KNb2Ni8Bi2 (I4/mmm) by r²SCAN => bulk modulus 76 GPa
LaNiO3 (Pbcm) by r²SCAN => bulk modulus 129 GPa [experimental value: LaNiO3 (R-3c): bulk modulus = 188 GPa (powder, room-temperature measurement)]
K2NiTe2 (Immm) by r²SCAN+rVV10 => bulk modulus 28 GPa
TiSn3O8 (P2) by r²SCAN+rVV10 => bulk modulus 211 GPa
CsTa9Mo6N18 (P-62m) by r²SCAN+rVV10 => bulk modulus 163 GPa
InI (Cmcm) by r²SCAN+rVV10 => bulk modulus 19 GPa
MgTa5N6 (P63/mmc) by r²SCAN => bulk modulus 314 GPa
LiLa2BiO6 (P21/c) by r²SCAN => bulk modulus 94 GPa
FeAlN2 (Pna21) by r²SCAN => bulk modulus 194 GPa
Hf9V11Si10 (Pmm2) by r²SCAN => bulk modulus 173 GPa
SrAl2ThO6 (P4/mmm) by r²SCAN => bulk modulus 212 GPa
Ba2FeWO8 (I-4) by r²SCAN => bulk modulus 66 GPa